rhombohedral RbSnP [R3m, #160], on the lattice of KSnP by HSE06 => calculated Eg (direct) 1.399 eV
Ge4SeTe3 [P4/mmm] by HSE06 => calculated Eg (direct) 0.353 eV
hexagonal yttrium sulfide fluoride [P-6m2, #187], on the lattice of YSeF by DD-RSH-CAM => calculated Eg (direct) 3.295 eV
orthorhombic BeCdSSe [Pmm2, #25] by LDA => calculated Eg (direct) 1.530 eV
tetragonal GaAl2P2As [I-4m2, #119], +1.5% uniaxial strain along [110] by LDA => calculated Eg (direct) 1.526 eV
orthorhombic CdZn3SeTe3 [Amm2, #38] by M08-HX => calculated Eg (direct) 4.248 eV
tetragonal AgPN2 [I-42d, #122], at 4 GPa by PBEsol => calculated Eg (direct) 2.727 eV
orthorhombic RbMgAuSe2 [Cmme, #67], on the lattice of RbMgAuTe2 by HSE06 => calculated Eg (direct) 2.715 eV
monoclinic SbNS2F6 [C2/m, #12], at 3 GPa by HSE06+D3(BJ) => calculated Eg (direct) 3.337 eV
orthorhombic lead(IV) fluoride [Fdd2, #43], on the lattice of ZrF4 by HSE06 => calculated Eg (direct) 3.647 eV
beta-trisilicon tetranitride, +1.12% shear strain between [0001] and [1-100] by r²SCAN => calculated Eg (direct) 5.205 eV; vs expt.: unstrained Si3N4 (cubic spinel, Fd-3m): band gap = 4.8 eV (powder, soft X-ray absorption and emission spectroscopy)
NaInW2O8 [P-3m1] by GW (G0W0 from r²SCAN) => calculated Eg (direct) 6.799 eV
orthorhombic BaYCuSe3 [Cmcm, #63], -3% biaxial strain in the (001) plane, other dimensions held by DD-r²SCANH+SOC => calculated Eg (direct) 2.217 eV
tetragonal Ag2CdSiO4 [I-42m, #121] by HSE06 => calculated Eg (direct) 1.900 eV
trigonal ordered ZnS0.5Se0.5 [P3m1, #156], +0.5% biaxial strain in the (0001) plane by HSE06 => calculated Eg (direct) 2.676 eV
trigonal CdZn3S3Se [P3m1, #156] by HSE06 => calculated Eg (direct) 2.489 eV